1. scheelite-type SrMoO4 [I41/a], +1.5% biaxial strain in the (001) plane: r²SCAN cell length a 5.493 angstrom, unit-cell edge length c 11.84 angstrom, theoretical density 4.605 g cm⁻³, ⟨dNN⟩ 1.910 angstrom, min. Sr–1NN distance 2.577 angstrom, distance from Sr to its farthest first-shell neighbor 2.661 angstrom; vs lab value: unstrained SrMoO4 (I41/a): a = 5.396, c = 12.025 Å; unstrained SrMoO4 (scheelite, I41/a): density 4.662 g/cm³
2. KGeF₃ [P2₁/m, #11]: r²SCAN cell length a 4.607 angstrom, cell parameter along the b axis 5.559 angstrom, theoretical density 3.045 g cm⁻³, ⟨dNN⟩ 2.012 angstrom, lattice parameter β (conventional cell) 96.96 °, average bond length from K to its 8 closest atoms 2.794 angstrom
3. InTe (indium monotelluride) [R3m, #160], -4.5% (0001) biaxial strain: r²SCAN+D3(BJ) cell length a 4.123 angstrom, unit-cell edge length c 27.59 angstrom, theoretical density 5.946 g cm⁻³, ⟨dNN⟩ 2.787 angstrom, min. Te–1NN distance 2.804 angstrom, distance from Te to its farthest first-shell neighbor 2.805 angstrom; vs lab value: unstrained InTe (tetragonal, I4/mcm): density 6.29 g/cm³
4. WSi₂C₃ [Imm2, #44], -0.75% uniaxial strain parallel to [001]: r²SCAN cell length a 3.039 angstrom, cell parameter along the b axis 9.635 angstrom, unit-cell edge length c 4.578 angstrom, theoretical density 6.838 g cm⁻³, ⟨dNN⟩ 1.901 angstrom, min. Si–1NN distance 1.872 angstrom
5. Sc-Co-Ga compound Sc₃Co₂Ga [P4/mmm, #123]: r²SCAN cell length a 3.197 angstrom, unit-cell edge length c 9.829 angstrom, theoretical density 5.329 g cm⁻³, ⟨dNN⟩ 2.743 angstrom, min. Ga–1NN distance 2.906 angstrom, distance from Ga to its farthest first-shell neighbor 3.284 angstrom
6. Li₂ClI [I-42d, #122], -3% (001) biaxial strain: r²SCAN cell length a 5.763 angstrom, unit-cell edge length c 12.30 angstrom, theoretical density 2.865 g cm⁻³, ⟨dNN⟩ 2.476 angstrom, min. Li–1NN distance 2.386 angstrom, distance from Li to its farthest first-shell neighbor 2.386 angstrom
7. PbSnSe₂ (lead tin selenide) [P4/mmm, #123]: r²SCAN cell length a 4.317 angstrom, unit-cell edge length c 6.100 angstrom, theoretical density 7.068 g cm⁻³, ⟨dNN⟩ 3.050 angstrom, min. Pb–1NN distance 3.050 angstrom, distance from Pb to its farthest first-shell neighbor 3.053 angstrom
8. FrTl₂NbS₄ (francium thallium niobium sulfide) [I-42m, #121]: r²SCAN cell length a 7.784 angstrom, unit-cell edge length c 8.618 angstrom, theoretical density 5.425 g cm⁻³, ⟨dNN⟩ 2.664 angstrom, min. Tl–1NN distance 3.141 angstrom, distance from Tl to its farthest first-shell neighbor 3.141 angstrom
9. triclinic CaGe₂O₅, -1% (100) biaxial strain: HSE06 cell length a 5.470 angstrom, cell parameter along the b axis 5.464 angstrom, unit-cell edge length c 6.836 angstrom, theoretical density 4.892 g cm⁻³, ⟨dNN⟩ 1.828 angstrom, min. Ge–1NN distance 1.742 angstrom; vs lab value: CaGe2O5 (P-1): c = 6.862 Å (powder X-ray diffraction, on the paper's own axes); unstrained CaGe2O5 (phase not stated): density 4.86 g/cm³
10. Ti2ZrVGe2 [P-4m2], -1% biaxial strain in the (001) plane: r²SCAN cell length a 3.685 angstrom, unit-cell edge length c 7.308 angstrom, theoretical density 6.410 g cm⁻³, ⟨dNN⟩ 2.614 angstrom, min. Ge–1NN distance 2.618 angstrom, distance from Ge to its farthest first-shell neighbor 2.746 angstrom
11. Rb₂LaYTe₄ (rubidium lanthanum yttrium telluride) [P2/m, #10]: r²SCAN cell length a 8.029 angstrom, cell parameter along the b axis 4.633 angstrom, unit-cell edge length c 8.912 angstrom, theoretical density 4.774 g cm⁻³, ⟨dNN⟩ 3.282 angstrom, lattice parameter β (conventional cell) 107.4 °
12. VSb₂ (vanadium diantimonide) [I4/mcm, #140], -2% (110) biaxial strain: r²SCAN cell length a 6.538 angstrom, unit-cell edge length c 5.465 angstrom, theoretical density 8.376 g cm⁻³, ⟨dNN⟩ 2.792 angstrom, min. V–1NN distance 2.733 angstrom, distance from V to its farthest first-shell neighbor 2.845 angstrom; vs lab value: unstrained VSb2 (C16, I4/mcm): a = 6.554, c = 5.638 Å